Computed values

Compound & Space group & Case & Functional & Volume per atom [Å3/atom] & observed \\
\hline
tetragonal TaMoN & P4/nmm & - & optB88-vdW & 12.5 & volume = 12.34 Å³/atom (diffraction) \\
scheelite-type ScVO4 & - & biaxial ε∥ = -1.5%, (001) plane & PBEsol+U & 10.2 & unstrained ScVO4 (I41/amd): volume = 11.79 Å³/atom (296 K, diffraction) \\
kesterite Ag2ZnSnTe4 & - & biaxial ε∥ = +1.5%, (001) plane & PBEsol & 31.4 & - \\
monoclinic CrGaV2O8 & C2/m & - & r2SCAN & 11.5 & - \\
tetragonal AgAu5In2 & I4/mmm & - & r2SCAN+SOC & 18.3 & - \\
tetragonal VRu2Zn & P4/mmm & uniaxial strain ε = -0.5% along [110] & MS-B86bl & 13.3 & - \\
tetragonal Hf2Si & I4/mcm & - & PET-MAD-S 1.6 (machine-learned potential) & 18.6 & - \\
CaAgSeCl & R-3m & - & MACE-MPA-0+D3(BJ) (machine-learned potential) & 24.1 & - \\
rhombohedral GdAuSTe & R-3m & - & rVV10 & 27.9 & - \\
Rb2GeF2Cl4 & C2/m & - & AM05 & 25.0 & - \\
hexagonal RbZnSb & P6_3/mmc & - & PBEsol & 32.5 & - \\
cubic WMoNiAl & F-43m & - & BEEF-vdW & 14.5 & - \\